Simulation summary

## Ba<sub>2</sub>AuP [No. 225]
DFT-PBEsol results
ΔH<sub>f</sub>: -0.9 eV per atom

## MoCu2Al [P2/m]
EAM (force field) results
remark: without LO-TO splitting
highest Γ-point phonon frequency: 286 cm-1

## In<sub>2</sub>Al<sub>3</sub>PAs<sub>4</sub> [No. 119], +1.2% shear strain between [001] and [100]
DFT-PBEsol results
remark: doubtful
static dielectric constant κ: 13

## ZnGa2GeN4 [I-42m]
TPSS results
calculated band-gap energy: 1.7 eV
expt.: ZnGa2GeN4 (alloy, P63mc): band gap 3.02 eV

## YAsO3 [R3m]
DFT (LDA) results
average volume per atom: 16 Å^3/atom

## CsVOBr<sub>2</sub>Cl<sub>2</sub> [No. 5]
DFT-PBEsol results
Θ<sub>D</sub> (elastic): 109.2 K

## Ti<sub>2</sub>NbSi<sub>2</sub> [No. 127]
DFT-r2SCAN results
average volume per atom: 15 Å^3/atom

## Ca2IrCuC [P4/mmm]
DFT-r2SCAN results
density of states N(E) averaged over approximately E<sub>F</sub> ± 0.2 eV: 0.327 states/eV per atom

## InI [No. 63]
DFT-HSE06 results
calculated band-gap energy: 1.9 eV

## Hf2TaSe3Te3 [P3m1]
TM results
density of states N(E) averaged over approximately E<sub>F</sub> ± 0.2 eV: 0.416 states/eV per atom

## ZrPdNiAl [No. 216]
SevenNet-0 (machine-learned potential) results
C<sub>11</sub>: 150.1 GPa
C<sub>12</sub>: 150.4 GPa
C<sub>44</sub>: 2.98 GPa

## LiPd<sub>2</sub>Ni<sub>9</sub> [No. 164], on the lattice of LiPd2Cu9
PBEsol+DMFT results
maximum long-time d-shell magnetic moment in the paramagnetic phase: 0.492 μ_B
maximum instantaneous local moment of a d shell: 1.041 μ_B
ratio of the quasiparticle effective mass to the band mass: 3.157

## SnGeSi<sub>4</sub> [No. 8]
DFT-PBEsol results
remark: doubtful: the gap is so narrow that the bands may be inverted
harmonic mean of the directional hole effective masses: 0.159 m₀

## LaPtGa3 [Fmm2]
DFT-HSE06 results
density of states N(E) averaged over approximately E<sub>F</sub> ± 0.4 eV: 0.372 states/eV per atom

## YTlSe<sub>2</sub> [No. 166]
DFT-r2SCAN results
average volume per atom: 29 Å^3/atom

## Ta<sub>2</sub>Hf<sub>2</sub>MoP<sub>5</sub> [No. 187], on the lattice of Ta2Nb2MoP5
SCAN results
density of states N(E) averaged over approximately E<sub>F</sub> ± 0.2 eV: 0.543 states/eV per atom

## CsKAuP [Ama2], on the lattice of RbKAuP
DFT-HSE06 results
calculated smallest direct gap: 1.642 eV

## Nb<sub>2</sub>WMo [No. 123]
DFT-r2SCAN results
density of states N(E) averaged over approximately E<sub>F</sub> ± 0.2 eV: 0.596 states/eV per atom
⟨v<sub>F</sub>⟩: 7.452 10⁵ m/s
direction-averaged ω<sub>p</sub>: 7.971 eV
basal-plane Drude plasma energy ħω_p: 8.012 eV
c-axis Drude plasma frequency: 7.888 eV
orientationally averaged ρλ figure of merit: 7.107 10⁻¹⁶ Ω m²

## Mn<sub>5</sub>SbTe<sub>2</sub> [No. 139]
rVV10+SOC results
density of states N(E) averaged over approximately E<sub>F</sub> ± 0.2 eV: 0.490 states/eV per atom
highest spin magnetic moment among all atomic sites: 2.248 μ_B
max. abs. orbital moment on a single atom: 0.032 μ_B

## In<sub>3</sub>Ga<sub>4</sub>SbAs<sub>6</sub> [No. 8]
DFT-r2SCAN results
remark: without LO-TO splitting
highest Γ-point phonon frequency: 253 cm-1

## ZrTi<sub>2</sub>AgIn<sub>2</sub> [No. 139]
DFT-r2SCAN results
crystallographic density D<sub>x</sub>: 7.544 g/cc
mean nearest-neighbour distance: 2.976 Å
lattice parameter along the a axis: 4.247 Å
c lattice constant: 25.60 Å
average Ag-site bond length (12 nearest neighbors): 2.976 Å

## Ga<sub>3</sub>BP<sub>4</sub> [No. 160]
DFT-HSE06 results
calculated band-gap energy: 1.5 eV

## Li2HfBr6 [R-3]
DFT-r2SCAN results
crystallographic density D<sub>x</sub>: 4.420 g/cc
mean nearest-neighbour distance: 2.646 Å
lattice parameter along the a axis: 6.711 Å
c lattice constant: 19.41 Å
mean separation ⟨d⟩ between lithium and its 3 closest neighbors: 2.738 Å

## Nb<sub>2</sub>Ni<sub>4</sub>Al<sub>3</sub>Ge<sub>3</sub> [No. 139]
r2SCAN+rVV10 results
density of states N(E) averaged over approximately E<sub>F</sub> ± 0.4 eV: 0.316 states/eV per atom

## Al<sub>4</sub>NAs<sub>3</sub> [No. 25]
HSE03 results
calculated band-gap energy: 0.0 eV

## Hf<sub>5</sub>W [No. 123]
DFT-r2SCAN results
ρ<sub>0λ</sub> along c: 20.25 10⁻¹⁶ Ω m²

## kesterite-type Cu<sub>2</sub>ZnSnS<sub>4</sub>, +1% uniaxial strain along [001]
DFT-HSE06 results
lowest optical-branch frequency at the BZ center (negative for an imaginary mode): 75.52 cm-1

## Zr<sub>3</sub>Co [No. 63]
DFT-PBEsol results
density of states N(E) averaged over approximately E<sub>F</sub> ± 0.2 eV: 1.138 states/eV per atom

## Ti8CO [Fm-3m]
HSEsol results
polycrystalline P-wave velocity: 7.853 km s⁻¹
v<sub>t</sub> (polycrystal): 4.373 km s⁻¹
Θ<sub>D</sub> (elastic): 599.6 K

## In<sub>3</sub>GaN<sub>4</sub> [No. 121], +3% biaxial strain in the (001) plane
DFT-r2SCAN results
average volume per atom: 15 Å^3/atom

## Hf<sub>2</sub>RuCu [No. 225]
PET-OMat-S (machine-learned potential) results
remark: without LO-TO splitting
highest Γ-point phonon frequency: 149 cm-1

## CaNi<sub>3</sub>Al<sub>2</sub> [No. 191]
DFT-HSE06 results
B<sub>0</sub>: 110 GPa